Simulation summary

formula & space group & system & functional & remark & result & observed \\
\hline
dititanium monoxide & Cmcm & - & DFT-LDA & - & density of electronic states g(E) within roughly 0.2 eV on either side of the Fermi level 0.456 states/eV per atom & - \\
BSi₂P & I4̄2d & - & HSE06 hybrid DFT & - & lowest Γ-point phonon frequency excluding acoustic modes (imaginary reported as negative) 214.8 cm⁻¹ & - \\
InGaAl3N5 & R3m & +3% biaxial strain in the (0001) plane & r2SCAN meta-GGA & - & average volume per atom 12 Å^3/atom & - \\
Cu₂Ti & Fd3̄m & - & EAM (force field) & - & lowest Γ-point phonon frequency excluding acoustic modes (imaginary reported as negative) 66.84 cm⁻¹ & - \\
BiSc₄Sb₃S₄ & I4mm & - & DFT (PBEsol) & - & stiffness matrix element C33 109.1 GPa; stiffness matrix element C44 24.10 GPa; ν (Hill average) 0.245; longitudinal sound velocity v_l (polycrystalline) 4.575 km s⁻¹; transverse sound velocity v_t of the polycrystalline aggregate 2.659 km s⁻¹; Θ_D (elastic) 313.2 K & - \\
LuNbO4 & C2/m & - & HSE06+BSE & doubtful & E_b (lowest direct exciton) 0.797 eV; E_X (lowest bright state) 4.503 eV; n_BSE(589 nm) 2.119 & - \\
Au₂HfCa & P4/mmm & - & HSE06 hybrid DFT & - & ΔH_f -0.6 eV per atom & - \\
YInCO & P63mc & - & MACE-MPA-0+D3(BJ) (machine-learned potential) & - & ΔH_f -1.2 eV per atom & - \\
M-yttrium orthotantalate & - & - & r2SCAN meta-GGA & - & average Y-site bond length (8 nearest neighbors) 2.362 angstrom & - \\
Cd3SnSeTe3 & P4/mmm & - & PET-OMAD-S (machine-learned potential) & - & lowest Γ-point phonon frequency excluding acoustic modes (imaginary reported as negative) -36.81 cm⁻¹ & - \\
FeB & Cmcm & - & r2SCAN meta-GGA & without LO-TO splitting & highest Γ-point phonon frequency 818 cm⁻¹ & - \\
thallic phosphate & I4̄ & - & optB86b-vdW & doubtful: it includes the strain energy of another functional's geometry & ΔH_f -1.6 eV per atom & - \\
MnP-type tungsten monophosphide & - & +1% biaxial strain in the (010) plane & PET-OMat-S (machine-learned potential) & - & average volume per atom 15 Å^3/atom & unstrained WP (Pnma): volume = 14.39 Å³/atom (diffraction) \\
AlScYN₃ & P3m1 & -0.8% uniaxial strain along [1-100] & r2SCAN meta-GGA & - & average volume per atom 11 Å^3/atom & - \\
BaKSeCl & P4/mmm & - & DFT (PBEsol) & - & isotropic shear modulus μ (Hill approximation) 16.40 GPa; VRH Young's modulus 41.54 GPa; stiffness matrix element C11 54.42 GPa; stiffness matrix element C12 29.89 GPa; stiffness matrix element C13 8.91 GPa & - \\
Al₅P₃Sb₂ & I4̄m2 & - & PET-OMat-S (machine-learned potential) & - & B_0 66 GPa & - \\